{"formula": "Ta8 Zn1", "sg": "I4/mmm", "xc": "r2SCAN meta-GGA", "mean atomic volume [Å³ per atom]": 17.7}
{"formula": "C4H12F4O2Se2Sn2", "sg": "P-1", "xc": "r²SCAN+D3(BJ)", "mean atomic volume [Å³ per atom]": 11.8}
{"formula": "ScNbO4 (scandium niobate)", "sg": "Cmmm", "case": "uniaxial strain ε = +1.6% along [100]", "xc": "SevenNet-l3i5 (machine-learned potential)", "mean atomic volume [Å³ per atom]": 12.4}
{"formula": "Fe1 Hf1 Mn1 Rh1", "sg": "F-43m", "xc": "DFT (PBEsol)", "mean atomic volume [Å³ per atom]": 14.0}
{"formula": "Cu1 Os4 V5", "sg": "P4/mmm", "xc": "DFT (PBEsol)", "mean atomic volume [Å³ per atom]": 13.1}
{"formula": "Fe5 Ta4 Ti1", "sg": "P4/mmm", "case": "under biaxial strain of +1.2% in the (001) plane", "xc": "DFT (PBEsol)", "mean atomic volume [Å³ per atom]": 13.8}
{"formula": "Ba4 O3", "sg": "R-3m", "xc": "r2SCAN meta-GGA", "mean atomic volume [Å³ per atom]": 26.2}
{"formula": "thoreaulite (Ta2SnO6)", "case": "uniaxial strain ε = -1% along [010]", "xc": "PET-OMAD-S+D3(BJ) (machine-learned potential)", "mean atomic volume [Å³ per atom]": 12.6, "measured": "unstrained Ta2SnO6 (Cc): volume = 12.85 Å³/atom (diffraction)"}